DFT results

[LDA] PbZn2O3 (Immm, orthorhombic) (remark: without LO-TO splitting): highest Γ-point phonon frequency = 563 cm^-1
[r²SCAN] CoAg (P4/nmm, tetragonal), on the lattice of CoPt: mean density of states in a window of roughly ±0.2 eV centred on E_F = 0.592 states/eV per atom, average Fermi velocity = 4.490 10⁵ m/s, spin polarisation in the vicinity of the Fermi level = -59.04 %, largest atomic spin magnetic moment = 1.927 Bohr magnetons, orbital magnetic moment of the most magnetic element = 0.080 Bohr magnetons
[GW (G0W0 from PBEsol)] SrLaF5 (P4/mmm, tetragonal): theoretical E_g (direct) = 8.553 eV
[r²SCAN] AgCuF6 (P312), +3.6% shear strain between [1-100] and [0001] (remark: doubtful: two programs disagree under PBEsol): d_max from Cu to its first coordination shell = 1.891 Å
[HSE06+D3] C26H16S2 (P2_1/c, monoclinic): theoretical E_g (direct) = 3.160 eV
[r²SCAN] C11b molybdenum digermanide: ΔE_f = -0.1 eV/atom
[BLYP] In3PAs2 (Pm, monoclinic), Pm order with 50% unlike pairs (remark: doubtful: it includes the strain energy of another functional's geometry): total energy with respect to the Pm configuration with 44% unlike-atom pairs = 0.696 meV per atom
[MACE-MPA-0 (machine-learned potential)] In3Al4P4As3 (R3m, rhombohedral): ΔE_f = -0.4 eV/atom
[HSE06] CdGe2O2Cl2 (C2/m, monoclinic), on the lattice of CdSn2O2Cl2: theoretical electronic band gap = 3.5 eV
[PET-MAD-S 1.6 (machine-learned potential)] Pd2AlPb (P2_1/c, monoclinic): K_0 = 98 GPa
[DD-RSH-CAM] NaBrF2 (R-3m): theoretical E_g (direct) = 5.960 eV
[r²SCAN] ferroelectric perovskite cadmium titanate (Pna2_1, orthorhombic): theoretical E_g (direct) = 2.735 eV; vs experiment: CdTiO3 (Pnma): band gap = 2.8 eV (powder, diffuse reflectance)
[PBEsol] ZnGaF5 (Immm, orthorhombic): directionally averaged hole effective mass (harmonic mean) = 1.914 m₀
[r²SCAN] CsCl-type barium oxide (Pm-3m, cubic): electron effective mass m* = 0.47 m₀; vs experiment: BaO (phase not stated): electron mass = 0.86 m_e (500 to 700 K, polaron, Hall mobility)
[GW (G0W0 from r2SCAN)] SnSi4O9 (C2, monoclinic), at 6 GPa: theoretical electronic band gap = 5.3 eV
[HSE06] ordered Mg0.5Zn0.5Na2SiSe4 (Amm2, orthorhombic), at 2 GPa: electron effective mass m* = 0.23 m₀
[r²SCAN] MgHg5Se6 (R3): V/N = 29 A^3/atom
[AM05] ordered TiW0.5Mo0.5Co4 (P3m1, trigonal): total magnetic moment per atom = 0.4 μB/atom
[PBEsol] ordered LiBr0.5I0.5 (P4/mmm, tetragonal): K_0 = 25 GPa
[PET-OMAD-S (machine-learned potential)] bismuth nickelate (BiNiO3) (R3c, rhombohedral), +1% uniaxial strain along [0001]: V/N = 11 A^3/atom
[optPBE-vdW] Sc3Tl (Pm-3m, cubic): mean density of states in a window of roughly ±0.2 eV centred on E_F = 2.049 states/eV per atom, average Fermi velocity = 1.487 10⁵ m/s, Voigt–Reuss–Hill shear modulus = 26.43 GPa, modulus of elasticity (Hill average) = 69.29 GPa, single-crystal elastic constant C11 = 89.86 GPa, single-crystal elastic constant C12 = 46.56 GPa
[PET-OMAD-S (machine-learned potential)] Ga4Al3N4As3 (R3m, rhombohedral) (remark: without LO-TO splitting): highest Γ-point phonon frequency = 687 cm^-1
[HISS] MgLaCu2 (Fm-3m, cubic): theoretical electronic band gap = 0.0 eV
[HSE06] bismuth niobate (BiNbO4) (Cmc2_1, orthorhombic): V/N = 14 A^3/atom; vs experiment: BiNbO4 (P-1): volume = 13.55 Å³/atom (diffraction)